Computed values

Q: What does DFT-r2SCAN give for AlC2YZn in P3m1?
A: The r2SCAN electronic dielectric constant is 11.79.

Task: estimate the DFT-r2SCAN result for I2Sc2Se in P-3m1 (wavelength: 633, thickness: 10).
Answer: C* 36, solar absorption efficiency of a flat surface 61 %, luminous transmittance in daylight (10 nm film) 61 %, width of the energy window where the principal components of Re ε differ in sign 0.73 eV and polarization contrast in reflectance at 633 nm 17 points

Q: What does PBEsol, at 300 K with vibrations give for B2TcY in Pnma?
A: The PBEsol volume at room temperature including vibrational effects is 12.47 Å³ per atom.

Q: What does DFT-r2SCAN give for Al2Hf5N3 in R-3m?
A: The solar absorption efficiency of a flat surface is 45 %, the −Re(ε)/Im(ε) at a wavelength of 800 nm is 0.00, the optical reflectance for 800 nm light is 54 %, the luminous transmittance in daylight (10 nm film) is 21 %, the polarization contrast in reflectance at 800 nm is 2 points and the ratio of the second-largest to the largest principal plasma energy is 1.

Q: What does DFT-PBEsol give for SiTc in P-6m2?
A: The smallest principal value of the phonon-limited resistivity tensor at room temperature is 11.43 μΩ cm, the resistivity anisotropy ρ_max/ρ_min is 4.03 and the square-wire resistivity ρ (w = 8 nm, T = 300 K) is 20.0 μΩ cm.

Q: What does DFT-r2SCAN give for Ca2CoRhH6 in Fm-3m?
A: The ρ(300 K) is 4 μΩ cm.

Task: estimate the r²SCAN+rVV10 result for Mg2P2Se6 in P-31m.
Answer: electron effective mass m* 0.58 m₀

Q: What does r²SCAN+rVV10 with independent particles and HSE06's gap, at long wavelengths give for diboron trisulfide (B2S3) in P6_3/m?
A: The independent-particle birefringence Δn in the long-wavelength limit is 0.623 and the independent-particle refractive index in the long-wavelength limit is 2.19.

Q: What does HSE06+D3 give for InBr in P213?
A: The calculated E_g is 2.4 eV.
Measurements on InBr (Cmcm) find a band gap of 2.13 eV (an indirect exciton gap, at 2 K, by wavelength-modulated absorption, on a single crystal).

Task: estimate the DFT-r2SCAN result for BNaO6Si2 in I4_1/a.
Answer: formation energy per atom -2.8 eV atom⁻¹

Q: What does DFT-r2SCAN give for Ga3N4Sc in P3m1?
A: The net magnetization is 0.0 μ_B/atom.

Q: What does at 0 K, PBEsol give for KVWO6 in Cc?
A: The maximum clamped Pockels coefficient r^S is 48.75 pm/V, the highest clamped EO figure of merit n³r is 536.6 pm/V and the highest ratio of constant-strain n³r to relative permittivity along the field is 18.13 pm/V.

Q: What does r²SCAN+rVV10 give for ScCr2Ga in I4/mmm?
A: The density is 5.60 g/cm³ and the E_coh is 3.89 eV atom⁻¹.

Q: What does r²SCAN+rVV10 with independent particles and HSE06's gap, at long wavelengths give for Cs2SnO2 in P212121?
A: The independent-particle birefringence Δn in the long-wavelength limit is 0.044 and the independent-particle refractive index in the long-wavelength limit is 1.98.

Task: estimate the r²SCAN+rVV10 result for H4Li2Pt in I4/mmm.
Answer: E_compound − E_competing phases -4 meV atom⁻¹

Task: estimate the r²SCAN+rVV10 result for MoO3·H2O in C2.
Answer: formation energy per atom -1.6 eV atom⁻¹
Measurements on H2MoO4 (P-1) find a formation enthalpy of -1046 kJ/mol (white form).

Q: What does DFT-r2SCAN give for AsSbSrZn in P4/nmm?
A: The net magnetization is 0.0 μ_B/atom.

Task: estimate the DFT-r2SCAN result for PbMgSe2 in R-3m (remark: without LO-TO splitting).
Answer: ω_max(Γ) 222 cm^-1

Task: estimate the DFT-r2SCAN result for hexagonal dipalladium silicide.
Answer: cell volume per atom 14 Å³ per atom
Experiment gives Pd2Si (P-62m) a volume of 13.94 Å³/atom (diffraction).

Task: estimate the r²SCAN+D4 result for Br2CLu2 in R-3m.
Answer: density 7.78 g/cm³ and E_compound − E_competing phases -77 meV atom⁻¹

Q: What does r²SCAN+rVV10 give for CsSn(OH)3 in R3?
A: The density is 3.05 g/cm³ and the E_coh is 3.74 eV atom⁻¹.

Q: What does r²SCAN, Reuss's bound at 300 K give for La4PdTl12 in Im-3m?
A: The B_R (300 K, r2SCAN) is 49.7 GPa.

Task: estimate the DFT-HSE06 result for Bi2F4Te in R-3m.
Answer: calculated E_g 1.9 eV

Task: estimate the r²SCAN+rVV10 result for BiI4KO12 in Pnc2.
Answer: cell volume per atom 15 Å³ per atom